Simulation summary

| Compound | Symmetry | experimental value | Functional | Volume per atom [Å³ per atom] |
|---|---|---|---|---|
| Al8 Pd3 Sr3 | Immm, No. 71 | - | r²SCAN | 21.4 |
| Co$_2$(AsO$_4$)(OH) (cobalt hydroxyarsenate) | Pnnm, No. 58 | volume 11.88 Å³/atom (293 K, diffraction) | r2SCAN+U | 12.0 |
| Al3 Ge1 Mg2 | R$\bar{3}$m, No. 166 | - | r²SCAN | 18.3 |
| Ca2 Fe1 Pt3 Si4 | P$\bar{4}$m2, No. 115 | - | r²SCAN | 17.1 |
| Sb2Te3 | C2/m | Sb2Te3 (R-3m): volume 31.97 Å³/atom (302 K, diffraction) | r2SCAN+rVV10 | 33.3 |
| Ag8 Cu1 | C2/m, No. 12 | - | r²SCAN | 16.7 |
| Ir3 Mg1 Y3 Zn2 | Amm2, No. 38 | - | r²SCAN | 19.4 |
| C17H10Br2O4S | P-1 | - | r2SCAN+rVV10 | 11.5 |
| Ag2 Cu1 F6 Ni1 | P2$_1$/c, No. 14 | - | r2SCAN+U | 12.2 |
| Co1 F8 Hf1 Na2 | Cmmm, No. 65 | - | r2SCAN+U | 13.8 |
| CuMgGe2O6 | C2/c | - | r²SCAN | 11.0 |
| C$_2$H$_4$CuN$_8$O$_2$ | P$\bar{1}$, No. 2 | volume 9.86 Å³/atom (173 K, diffraction) | r2SCAN+rVV10 | 9.4 |
| Pu2 Rb2 Se6 Sn1 | C2/m, No. 12 | - | r2SCAN+rVV10 | 33.1 |
| F1 P1 Sr1 | Cmcm, No. 63 | - | r²SCAN | 19.2 |
| Hf1 Ru2 Sc1 | Fm$\bar{3}$m, No. 225 | - | r²SCAN | 16.5 |
| Cs2 Cu3 F12 Sn1 | R$\bar{3}$m, No. 166 | - | r²SCAN | 16.5 |
| Ca11 O24 Re4 | I4$_1$, No. 80 | volume 12.64 Å³/atom (diffraction) | r²SCAN | 12.7 |
| Fe1 Ir1 Mn1 Ta1 | F$\bar{4}$3m, No. 216 | - | r²SCAN | 14.2 |
| Bi3Pt3O11 | Pn-3 | - | r²SCAN | 12.2 |
| Fe2 Ni1 O12 P3 | R$\bar{3}$c, No. 167 | - | r2SCAN+U | 11.9 |
| CoPtCu | P4/nmm | - | r²SCAN | 12.7 |
| YMg4Ag2 | P42/mnm | - | r²SCAN | 21.9 |
| Mg14 V1 Zr1 | Amm2, No. 38 | - | r²SCAN | 22.0 |
| Ag1 Cl6 Rb2 Rh1 | Fm$\bar{3}$m, No. 225 | - | r2SCAN+rVV10 | 24.8 |